First-principles data

We ran DD-RSH-CAM on layered perovskite K₂SrTa₂O₇ (uniaxial strain ε = -2% along [110]) and found that its calculated band gap E_g is 5.18 eV. In the lab, unstrained K2SrTa2O7 (I4/mmm) shows a band gap of 3.8 eV (powder, diffuse reflectance).

We ran DFT-LDA on orthorhombic Ge4 Ni4 Ti3 (Immm) (at 9 GPa) (remark: doubtful: the average over energy may be far from the value at the Fermi level itself, and can even change the other way) and found that its average DOS within approximately ±0.4 eV of the Fermi level is 0.575 states/eV per atom.

When monoclinic Ca2 Co2 N3 (C2/m) is calculated with hybrid DFT (HSE06) (remark: doubtful: a missing or small moment may come from starting with too little spin, or none), the magnetization M is 0.00 μ_B/atom.

We ran DFT (PBEsol) on tetragonal Mg1 Zn1 Zr1 (P4/nmm) and found that its volume per atom is 19.1 Å^3/atom.

When orthorhombic Co1 Cu1 Ni1 W1 (Pmmm) is calculated with DFT (PBEsol), the polycrystalline transverse sound velocity is 1.893 km/s and the Debye temperature from elastic constants is 280.7 K.

We ran DFT (PBEsol) on orthorhombic Ba5 Mg1 (Cmmm) and found that its incompressibility is 11 GPa.

We ran r2SCAN+D3(BJ) on monoclinic As1 P1 Po3 (P2/c) (biaxially strained by +2.25% in the (100) plane) and found that its a-axis length is 9.971 angstrom, its unit-cell edge length b is 8.391 angstrom, its lattice parameter c is 7.243 angstrom, its volumetric mass density is 8.038 g/cm³, its average nearest-neighbour interatomic distance is 2.784 angstrom and its d_min(P–first shell) is 2.702 angstrom.

When orthorhombic La4 O8 Pt1 (Cmmm) (at 6 GPa) is calculated with DFT (r2SCAN) (remark: doubtful: two programs disagree under PBEsol), the harmonic average of the effective mass of holes over crystal directions is 8.064 m_0.

We ran WC on Ag2ZnGa2S5 (Cm) (-0.5% biaxial strain in the (001) plane) and found that its calculated minimum direct band gap is 0.590 eV.

When trigonal Cd1 Na2 S1 Te1 (P3m1) is calculated with hybrid DFT (HSE06), the calculated band gap E_g is 2.27 eV.

When monoclinic Bi1 Nd1 O2 Te1 (P2₁/m) is calculated with r2SCAN+SOC, the harmonic average of the effective mass of holes over crystal directions is 0.519 m_0, the largest local magnetic moment (spin contribution) is 2.665 μB and the maximum absolute site-resolved orbital moment m_orb is 0.589 μB.

We ran DFT (PBEsol) on monoclinic Sb4 Sr1 (P2₁/c) and found that its volumetric mass density is 4.977 g/cm³, its average nearest-neighbour interatomic distance is 2.901 angstrom, its a-axis length is 6.302 angstrom, its unit-cell edge length b is 6.246 angstrom, its lattice parameter c is 9.787 angstrom and its conventional unit-cell parameter β is 95.46 deg.

When orthorhombic Ag1 In5 (Cmmm) (biaxially strained by +0.8% in the (100) plane) is calculated with DFT (r2SCAN), the volume per atom is 24.5 Å^3/atom.

We ran SevenNet-0 (machine-learned potential) on trigonal Be7 Hg1 S5 Se3 (P3m1) and found that its C44 is 30.71 GPa, its Poisson's ratio from the Hill-averaged bulk and shear moduli is 0.283, its longitudinal wave speed c_L in a polycrystal is 5.314 km/s, its polycrystalline transverse sound velocity is 2.922 km/s and its Debye temperature from elastic constants is 378.4 K.

When tetragonal Au1 Ba1 Ge2 Pd1 (I4̄m2) is calculated with SevenNet-0 (machine-learned potential), the lowest zone-center optical phonon frequency (negative if imaginary) is -39.52 cm⁻¹.

We ran DFT (r2SCAN) on orthorhombic Ba3 Ca1 Se2 Te2 (Imm2) and found that its ΔE_f is -2.15 eV per atom.

We ran DFT (r2SCAN) on tetragonal Co3 Hf2 Ni1 Si4 (P4̄m2) and found that its magnetization M is 0.13 μ_B/atom.

When Mg4Cd3Se5Te2 (R3m) is calculated with SevenNet-l3i5 (machine-learned potential), the isotropic shear modulus μ (Hill approximation) is 25.49 GPa, the Hill-averaged Young's modulus is 66.55 GPa, the C11 is 90.42 GPa, the C12 is 39.97 GPa, the C13 is 40.02 GPa and the C33 is 92.51 GPa.

When Mn5Al2C3 (R-3m) is calculated with DFT (r2SCAN), the ΔE_f is -0.18 eV per atom.

When monoclinic cadmium pyrotantalate (Cd₂Ta₂O₇) (C2/m) (using the Ca₂Ta₂O₇ cell parameters) is calculated with M05-2X, the calculated minimum direct band gap is 7.991 eV.

We ran DFT (r2SCAN) on tetragonal Cd4 S1 Se2 Te1 (I4̄2m) and found that its incompressibility is 51 GPa.

When monoclinic Ge5 Se7 (C2/m) is calculated with r2SCAN-L (remark: doubtful), the average DOS within approximately ±0.4 eV of the Fermi level is 0.268 states/eV per atom.

We ran hybrid DFT (HSE06) on monoclinic As1 Au1 O6 Sr2 (C2/m) (biaxially strained by -1.5% in the (010) plane) and found that its calculated minimum direct band gap is 3.279 eV, its harmonic average of the effective mass of holes over crystal directions is 2.767 m_0, its energy relative to the unstrained structure is 4.564 meV per atom and its average in-plane stress (tensile positive) is -3.495 GPa.

When CrB-type tungsten monoboride (uniaxial strain ε = +0.8% along [010]) is calculated with PET-OMat-S (machine-learned potential), the energy relative to the unstrained structure is 0.616 meV per atom and the σ_uniaxial (tensile > 0) is 2.368 GPa.